PET-OMat-S (machine-learned potential) run on EuGe2 (space group P6/mmm) finished: cell volume per atom = 24 Å3/atom
DFT-PBE run on TiSi4C4Sn (space group P3m1) finished: volumetric mass density = 4.061 g/cm3, average distance from each atom to its closest neighbor = 1.987 Å, a = 3.175 Å, lattice constant c = 15.32 Å, mean Ti-site bond distance (CN = 4) = 2.662 Å
DFT-r2SCAN run on Zr2Se3S3, ultrathin sheet, biaxial strain ε∥ = +2% (remark: doubtful) finished: E_vac − E_VBM = 5.7 eV
DFT-PBEsol run on GeSiC2 (space group P3m1), -1% biaxial strain in the (0001) plane finished: lattice strain perpendicular to the (0001) planes = 0.219 %
PET-OMAD-S+D3(BJ) (machine-learned potential) run on AlN (space group F-43m), +0.8% biaxial strain in the (001) plane finished: cell volume per atom = 10 Å3/atom; vs lab value: unstrained AlN (P63mc): volume = 10.43 Å³/atom (diffraction)
rev-vdW-DF2 run on Tl2Ga2Se3Te (space group P3m1) finished: theoretical band gap = 0.0 eV
DFT-r2SCAN run on Zr2Cr2WRe (space group C2/m), at the lattice parameters of Zr2V2WRe finished: D(E) averaged from about 0.2 eV below to about 0.2 eV above EF = 0.531 states/eV per atom
GFN1-xTB (tight binding) run on ZrS2 (space group Pca2_1) finished: energy relative to the Fm-3m phase = -80.43 meV/atom
PET-OMat-S (machine-learned potential) run on TaMoCo2 (space group Cmmm), +2.4% shear, axes [001] and [100] (remark: without LO-TO splitting) finished: maximum zone-center phonon frequency (no LO-TO splitting) = 242 cm-1
DFT-PBEsol run on ZrMoN2 (space group P-6m2) finished: cell volume per atom = 11 Å3/atom
DFT-PBE run on Ca2HfZrS6 (space group R3), P = 8 GPa finished: cell volume per atom = 22 Å3/atom
DFT-PBE run on B6P (space group R-3m), +1% uniaxial strain along [0001] finished: low-frequency dielectric constant = 8
SevenNet-0 (machine-learned potential) run on MgV2O6 (space group C2/m) finished: cell volume per atom = 14 Å3/atom; vs lab value: volume = 11.28 Å³/atom (diffraction)
rSCAN run on S (space group P3_121) finished: lowest zone-center optical phonon frequency (negative if imaginary) = 93.46 cm-1
PET-OMAD-S (machine-learned potential) run on Hg3Zn2Se2Te3 (space group R3m), uniaxial [11-20] strain of +2.4%, laterally clamped finished: E_strain = 3.310 meV/atom, uniaxial stress (tension positive) = 1.502 GPa
DFT-r2SCAN run on MgHgSeTe (space group Pmm2), on the lattice of MgMnSeTe finished: me* = 0.11 m_e
DFT-PBEsol run on Cd3ZnSe2Te2 (space group P3m1) finished: C44 = 11.26 GPa, Hill-averaged Poisson ratio = 0.375, longitudinal wave speed cL in a polycrystal = 3.393 km s⁻¹, transverse wave speed cT in a polycrystalline solid = 1.518 km s⁻¹, Debye characteristic temperature from elastic data = 164.2 K
DFT (LDA) run on Mo2S3Se (space group P2_1/m), (001) in-plane biaxial strain of -2.4% finished: theoretical direct band gap = 1.217 eV
DFT-PBEsol run on CaBrCl (space group P2/m), (001) in-plane biaxial strain of -1.2% finished: me* = 0.67 m_e
DFT-PBE run on CuNbO2S (space group Cc) (remark: doubtful: the gap is so narrow that the bands may be inverted) finished: harmonic mean of the directional hole effective masses = 0.689 m_e
revTPSS run on In3GaS6 (space group R3), (0001) in-plane biaxial strain of -1.5% finished: theoretical direct band gap = 0.829 eV
DFT-r2SCAN run on tetragonal SiS2 finished: cell volume per atom = 22 Å3/atom; vs lab value: volume = 21.34 Å³/atom (diffraction)
DFT-PBEsol run on W3Mo2C5 (space group Cm), (100) in-plane biaxial strain of +0.75% finished: theoretical band gap = 0.0 eV
DFT-PBE run on ferberite (FeWO4) (space group P2/c), spins ferromagnetic finished: cell volume per atom = 11 Å3/atom; vs lab value: FeWO4 (P2/c): volume = 11.13 Å³/atom (diffraction)
PET-OMAD-S (machine-learned potential) run on TiNbAl4 (space group Amm2) finished: cell volume per atom = 16 Å3/atom
DFT-PBEsol run on Ba2Zr6BCl17 (space group I4/m), -2.4% biaxial strain in the (110) plane finished: theoretical band gap = 1.0 eV
RPBE run on LiY6Ag (space group P-6m2) finished: cell volume per atom = 30 Å3/atom
DFT-PBE run on InGaAlP3 (space group P3m1) finished: theoretical direct band gap = 0.969 eV
MACE-MPA-0 (machine-learned potential) run on PbSnS2 (space group R-3m) finished: cell volume per atom = 26 Å3/atom
vdW-DF run on HfSnS2Se2 (space group Pm), biaxially strained by +2.4% in the (100) plane, cell otherwise fixed finished: E_strain = 7.274 meV/atom, avg. in-plane stress (+ = tension) = 1.618 GPa
PET-OMAD-S (machine-learned potential) run on Ag3Cu3Sn2 (space group Pmm2) finished: lowest zone-center optical phonon frequency (negative if imaginary) = 52.82 cm-1
DFT-PBEsol run on BaCaTi2O6 (space group Imm2), (001) in-plane biaxial strain of +2% finished: cell volume per atom = 13 Å3/atom